Crystal; Space group; System; Functional; Volume [Å³/atom]; experiment
monoclinic Cr₅TaN₆; Cm; -; DFT (PBE); 8.6; -
ceria (CeO₂); Fm3̄m; -2% uniaxial strain parallel to [110]; PET-OMat-S (machine-learned potential); 13.5; unstrained CeO2 (Fm-3m): volume = 13.19 Å³/atom (295 K, diffraction)
CsW2O6; Fd-3m; +2% biaxial strain in the (001) plane; DFT (PBEsol); 15.7; -
skutterudite Ru₄LaP₁₂; -; +1% uniaxial strain parallel to [001]; r2SCAN+D3(BJ)-ATM; 15.5; -
La2MnSnO6; C2/m; -2% uniaxial strain along [100]; PET-OMat-S (machine-learned potential); 13.8; -
β-GaS; -; under biaxial strain of +3% in the (0001) plane; r2SCAN+D3(BJ); 22.5; unstrained GaS (P63/mmc): volume = 21.57 Å³/atom (diffraction)
orthorhombic ZnCd₂SeTe₂; Imm2; under biaxial strain of +2% in the (100) plane; DFT (LDA); 30.0; -
Pb2Ge5Si5; P3m1; -1.6% biaxial strain in the (0001) plane; DFT (PBEsol); 23.6; -
orthorhombic B₂Al₃AsSb₄; Imm2; -; PBE+D3; 23.8; -
hexagonal NbGaC₂; P6₃mc; -; DFT (PBEsol); 13.5; -
AgBiCr2O8; I-4; -; PET-MAD-S 1.6 (machine-learned potential); 12.5; volume = 12.94 Å³/atom (diffraction)
3R-InCuO₂; -; -; PET-OMat-S (machine-learned potential); 14.2; volume = 13.60 Å³/atom (diffraction)
trigonal In₂O₃; P3̄m1; -; DFT (PBE); 13.1; In2O3 (R-3c): volume = 12.61 Å³/atom (diffraction)
monoclinic HgCdMg₂Te₄; Cm; under biaxial strain of +1% in the (010) plane; PET-OMat-S (machine-learned potential); 35.9; -
monoclinic Ni₂Fe₄Ge₅; C2/m; -; DFT (PBE); 12.9; -
monoclinic Bi₃Li₂NaS₆; C2/m; under biaxial strain of -1.5% in the (010) plane; DFT (r2SCAN); 21.9; -
hexagonal AuAg₂; P6₃/mmc; at 6 gigapascals; SevenNet-l3i5 (machine-learned potential); 17.5; -
L12 Pd₃Mn; -; -; WC; 14.5; Pd3Mn (I4/mmm): volume = 14.83 Å³/atom (diffraction)
tetragonal SnMn₆GeC₂; P4/mmm; -; SevenNet-0 (machine-learned potential); 11.4; -
trigonal Ca₂NH; P3̄m1; -; DFT (PBE); 16.5; Ca2NH (Fd-3m): volume = 16.28 Å³/atom (293 K, diffraction)
hexagonal TiP; P6₃/mmc; -; RPBE; 15.9; -
orthorhombic MoW; Cmmm; under biaxial strain of -0.75% in the (010) plane; LAK; 16.3; -
double perovskite WMgSr₂O₆; I4/m; at 10 gigapascals; PET-OMat-S (machine-learned potential); 12.1; -
orthorhombic In₃AsSb₂; Imm2; -; DFT (r2SCAN); 32.9; -
hexagonal WVC₂; P6̄m2; -; PET-MAD-S 1.6 (machine-learned potential); 11.4; -
orthorhombic Ti₂MoZrSi₄; Pmm2; -; DFT (PBE); 15.9; -
rhombohedral NbNaO₃; R3m; under biaxial strain of +1.2% in the (112̄0) plane; PET-OMat-S (machine-learned potential); 13.3; unstrained NbNaO3 (Pbcm): volume = 11.92 Å³/atom (diffraction)
monoclinic AsMnSe₃; C2/m; -; rev-vdW-DF2; 22.5; -
monoclinic Sn₂Ag₃Ni₃; Pm; under biaxial strain of +1.2% in the (001) plane; DFT (PBE); 16.5; -
tetragonal MoGeSi; I4mm; -; DFT (LDA); 13.8; -
hexagonal Mn₆ScGe₆; P6/mmm; +1% uniaxial strain parallel to [11̄00]; DFT (PBE); 14.2; unstrained Mn6ScGe6 (P6/mmm): volume = 14.33 Å³/atom (diffraction)
rhombohedral AlGaIn₂O₆; R3; -; DFT (PBEsol); 10.6; -